Sn<sub>2</sub>Ta<sub>2</sub>O<sub>7</sub> (space group C2/m), biaxially strained by +3% in the (001) plane by r2SCAN -> atomic volume 14.4 Å³/atom [measured: unstrained Sn2Ta2O7 (Fd-3m): volume 13.08 Å³/atom (diffraction)]
PbZn<sub>7</sub>O<sub>8</sub> (space group P3m1) by PBEsol -> atomic volume 12.7 Å³/atom
C<sub>2</sub>N<sub>4</sub>O<sub>4</sub>S<sub>3</sub> (space group C2/c), pressure: 4.5 GPa by MACE-MPA-0+D3(BJ) (machine-learned potential) -> atomic volume 13.2 Å³/atom [measured: C2N4O4S3 (C2/c) at ambient pressure: volume 15.61 Å³/atom (293 K, diffraction)]
BaS (space group Pm-3m) by HSE06 -> atomic volume 27.9 Å³/atom [measured: BaS (Fm-3m): volume 32.58 Å³/atom (diffraction)]